{"formula": "orthorhombic germanium monosulfide", "sg": "Pnma, No. 62", "case": "two-dimensional structure, 4-layer stack", "xc": "rev-vdW-DF2", "electron affinity [eV]": 3.80, "lab value": "GeS (Pnma): electron affinity = 4.11 eV (photoemission ionisation energy minus band gap)"}
{"formula": "cadmium zinc oxide CdZn₃O₄", "sg": "Pm, No. 6", "case": "Cu_Zn center (site 1 of 3), 1 in every 12 substituted", "xc": "GGA-PBEsol", "calculated energy separation between the highest filled and lowest empty states [eV]": 0.000}
{"formula": "aluminium phosphide", "sg": "R3̄m, No. 166", "xc": "GGA-PBE", "atomic volume [Å3/atom]": 21.5}
{"formula": "Mg2Be4P3N", "sg": "Cm", "xc": "GGA-PBEsol", "average bond length from N to its 4 closest atoms [angstrom]": 1.844, "average bond length from P to its 4 closest atoms [angstrom]": 2.195}
{"formula": "SrPd2As2", "sg": "I4/mmm", "case": "(100) surface, 8.7 Å film", "xc": "r²SCAN", "remark": "doubtful: it includes the strain energy of another functional's geometry", "specific surface energy [J/m^2]": 0.82}
{"formula": "LiSbSe₂", "case": "Cl_Se center (6-fold site) in a sheet, 1 in every 16 substituted", "xc": "PBE+D3(BJ)", "remark": "doubtful", "work function [eV]": 4.49}
{"formula": "C", "sg": "Fmmm", "case": "sheet, 2 layers", "xc": "DFT-LDA", "cleavage energy [J/m^2]": 0.13}
{"formula": "AuCu2Sn", "sg": "Ama2", "xc": "SevenNet-l3i5 (machine-learned potential)", "remark": "doubtful: it relaxed to a cell whose proportions differ from the given one's by over 8%", "lowest Γ-point phonon frequency excluding acoustic modes (imaginary reported as negative) [cm^-1]": 15.71}